crystal  symmetry  case  theory  volume [A^3/atom]  lab value
cubic SrTiO3  Pm-3m  -1% uniaxial strain along [110]  rigid-ion Morse (force field)  12.0  unstrained SrTiO3 (Pm-3m): volume = 11.91 Å³/atom (diffraction)
trigonal Ta4CN  P31m, #157  +0.5% biaxial strain parallel to (0001)  DFT-PBEsol  13.4  -